1. tetragonal Ni$_4$Cd$_3$Al (I4/mmm), lattice fixed to that of Pd$_4$Cd$_3$Al: PBEsol+DMFT max. long-lived d moment (PM state) 0.108 μB, largest instantaneous d-shell moment m$_{inst}$ 0.949 μB, m*/m$_{band}$ 1.562
2. rhombohedral rubidium lead trichloride (RbPbCl$_3$) (R$\bar{3}$), (11$\bar{2}$0) in-plane biaxial strain of -0.8%: hybrid DFT (HSE06) calculated E$_g$ 4.6 eV
3. InGa2TeSe2 (P3m1), -2% biaxial strain in the (0001) plane: GW (G₀W₀@HSE06) calculated lowest direct band-gap energy E$_{dir}$ 1.690 eV
4. orthorhombic TiNAt (Pmmn): vdW-DF2 formation energy per atom -1.2 eV atom⁻¹
5. tetragonal LaCuGa$_3$ (I4mm), under uniaxial strain of -1% in the [110] direction: MACE-MPA-0 (machine-learned potential) mean atomic volume 20 Å³/atom [measured: unstrained LaCuGa3 (I4mm): volume = 19.17 Å³/atom (293 K, diffraction)]
6. rhombohedral Ru$_3$Ni$_2$ (R$\bar{3}$m), lattice fixed to that of Co$_3$Ni$_2$: PBEsol+DMFT max. long-lived d moment (PM state) 0.158 μB, largest instantaneous d-shell moment m$_{inst}$ 1.536 μB, m*/m$_{band}$ 1.412
7. orthorhombic Ag$_2$SbOF$_5$ (Imm2): DFT (PBEsol) (remark: doubtful: two programs disagree under PBEsol) mean atomic volume 19 Å³/atom
8. triclinic C$_{12}$H$_{10}$CuN$_{12}$ (P$\bar{1}$): DFT-LDA max. atomic spin moment m$_s$ 0.550 μB
9. C12H12F12 (P-1): DFT-LDA (remark: doubtful) m$_h$* (harmonic average over directions) 5.499 mₑ
10. CF4 (C2/c): r2SCAN+D3(BJ) min. optical phonon freq. at Γ (imag. as negative) 34.54 cm-1
11. triclinic Na$_2$H$_{16}$SO$_{12}$ (P$\bar{1}$), +2.25% biaxial strain in (001), no Poisson relaxation: vdW-DF-C09 calculated lowest direct band-gap energy E$_{dir}$ 5.070 eV
12. tetragonal Nb$_4$In$_3$ (I4/mmm): PBEsol+DMFT max. long-lived d moment (PM state) 0.117 μB, largest instantaneous d-shell moment m$_{inst}$ 1.755 μB, m*/m$_{band}$ 1.108
13. NbMoTe$_4$, sheet: DFT (r2SCAN) calculated E$_g$ 0.0 eV
14. rhombohedral NaLaZr$_2$O$_6$ (R3): sX-LDA calculated E$_g$ 5.3 eV
15. trigonal PbCa$_2$CuSi$_2$O$_8$ (P$\bar{3}$m1): DFT (PBEsol) R(589 nm) 13.19 %, n at 589 nm 2.127, imaginary part of the refractive index at 589 nm 0.149, n at 193 nm 2.277, imaginary part of the refractive index at 193 nm 1.375
16. tetragonal Pb$_2$HfO$_4$ (I4/mmm), P = 12 GPa: DFT (PBEsol) mean atomic volume 14 Å³/atom